DFT results

Y2Rh4Pt2B (I4/mmm) | r2SCAN | electrons per atom (filled shells, Y 4d): 2.1 | band centre from the Fermi level (filled shells, Y 4d): -2.81 eV | electrons per atom (filled shells, Rh 4d): 8.3 | band centre from the Fermi level (filled shells, Rh 4d): -2.32 eV | electrons per atom (filled shells, Pt 5d): 8.9 | band centre from the Fermi level (filled shells, Pt 5d): -3.59 eV
TlCaTiBr6 (thallium calcium titanium bromide) (C2/c) | HSE06 | calculated least direct gap: 2.49 eV | calculated band gap with spin-orbit coupling: 2.47 eV
RbInVBr6 (rubidium indium vanadium bromide) (P-31c) | r2SCAN+U+rVV10 shifted to the HSE06 gap | calculated onset above band gap: 0.19 eV | onset of direct absorption at 10 per μm: 2.91 eV | direct absorption at 589 nm: 0.00 per μm | efficiency of an ideal solar cell 0.5 μm thick by direct absorption: 4.4 %
intermetallic Ca3Cu2Ga2 (Pbcm) | r2SCAN | volume: 22.0 Å³/atom
intermetallic TiPt5 (Cmmm) | r2SCAN | formation energy: -0.66 eV/atom
intermetallic BaMgAu2Al (I-4m2) | r2SCAN | absorption of a small sphere in water (400 to 700 nm): 23 μm²/μm³ | absorption of a small sphere in water (700 to 1350 nm): 4.7 μm²/μm³
intermetallic Y2Pd4Ga5 (Fmmm) | r2SCAN | volume: 18.1 Å³/atom
beta-magnesium silicide | r2SCAN | electron effective mass: 0.29 m_e [experimental value: electron mass = 0.46 m_e (density-of-states)]
CaCuP (calcium copper phosphide) (P-6m2) | HSE06 | calculated band gap: 0.00 eV [experimental value: CaCuP (hexagonal, planar Cu-P sheets, P63/mmc): band gap = 0.9 eV (film, optical transmission and reflection)]
Ti3VSb2(PO4)6 (R3) | r2SCAN+U | electrons per atom (filled shells, Ti 3d): 2.0 | band centre from the valence band top (filled shells, Ti 3d): -5.11 eV | electrons per atom (filled shells, V 3d): 3.4 | band centre from the valence band top (filled shells, V 3d): -0.78 eV | electrons per atom (filled shells, Sb 5s): 1.8 | band centre from the valence band top (filled shells, Sb 5s): -9.22 eV
NaAm2S3 (sodium americium sulfide) (Immm) | r2SCAN | site moments (Am): 6.16 μB
Ba3Sr (P-6m2) | r2SCAN | electrons per atom (filled shells, Ba 5p): 6.0 | band centre from the Fermi level (filled shells, Ba 5p): -14.66 eV
gallium phosphate (R-3) | r2SCAN | energy above hull: 41 meV/atom | cohesive energy: 5.20 eV/atom | density: 1.94 g/cm³ [experimental value: GaPO4 (P3121): density = 3570 kg/m³, or 3.57 g/cm³]
TlC3ON3 (C2/c) | r2SCAN | gap slope with pressure: -143 meV/GPa | calculated gap slope with log volume: 1.77 eV | calculated least direct gap slope with log volume: 1.51 eV | hydrostatic bulk modulus: 12.4 GPa
Rb4Tb3BiS8 (rubidium terbium bismuth sulfide) (R-3m) | r2SCAN+rVV10 shifted to the HSE06 gap (remark: 4f levels left out) | onset of direct absorption at 1 per μm: 3.62 eV | calculated onset above band gap: 0.50 eV | onset of direct absorption at 10 per μm: 4.02 eV | direct absorption at 589 nm: 0.00 per μm | efficiency of an ideal solar cell 0.5 μm thick by direct absorption: 0.7 %
CoPtF6 (R-3) | r2SCAN+U | other spins edge below the valence band top: 0.22 eV | other spins edge above the conduction band bottom: 0.03 eV